Formula & Symmetry & Case & measured & Method & Remark & Result \\
\hline
Hf$_{2}$C & P$\bar{3}$1m & at the lattice parameters of Nb$_{2}$C & - & PET-OMAD-S (machine-learned potential) & - & lowest zone-centre optic mode frequency (negative when imaginary) 107.9 cm^-1 \\
L21 MnRh$_{2}$Ti & - & - & - & PBEsol+DMFT & - & largest long-lived d-shell local moment in the paramagnetic state 3.951 Bohr magnetons; instantaneous d-shell moment (maximum over sites) 4.049 Bohr magnetons \\
AlB$_{5}$N$_{6}$ & P3m1 & - & - & PBEsol & - & calculated band-gap energy 3.04 eV \\
zinc-blende cadmium sulfide & F$\bar{4}$3m & - & volume = 24.81 Å³/atom (diffraction) & revM06 & - & atomic volume 25.7 Å³/atom \\
delafossite PdCoO$_{2}$ & - & - & - & HSE06 & - & enthalpy of formation -1.08 eV/atom \\
MgCd$_{5}$S$_{6}$ & Cm & (010) plane strained biaxially by -2.4% & - & PBEsol & - & calculated lowest direct band-gap energy E$_{dir}$ 1.296 eV \\
ordered Ta$_{0.75}$Nb$_{0.25}$SbO & P1 & - & - & PBEsol & - & theoretical density 9.405 g cm⁻³; ⟨d$_{NN}$⟩ 2.268 angstrom; lattice parameter along the a axis 5.567 angstrom; cell length b 6.123 angstrom; unit-cell edge length c 6.208 angstrom; average distance from the Sb site to its 4 nearest neighbors 2.933 angstrom \\
B2NAs & P-4m2 & at 5 GPa & - & r2SCAN & without LO-TO splitting & top zone-centre optical mode 876 cm^-1 \\
BaCaCu2Zn2 & P-3m1 & on the lattice of BaCaAg2Zn2 & - & HSE06 & - & mean density of states in a window of roughly ±0.2 eV centred on E$_{F}$ 0.535 states/eV per atom \\
Ru3Cu2Ag & P3m1 & - & - & r2SCAN & - & net spin moment 0.21 μB per atom \\
Li$_{3}$InAl$_{2}$S$_{6}$ & I$\bar{4}$ & - & - & PBEsol & - & calculated lowest direct band-gap energy E$_{dir}$ 3.045 eV \\
CrWN$_{2}$ & Pmm2 & - & - & revTPSS & - & mean density of states in a window of roughly ±0.2 eV centred on E$_{F}$ 0.665 states/eV per atom; Fermi-surface average of v$_{F}$ 3.172 10⁵ m/s \\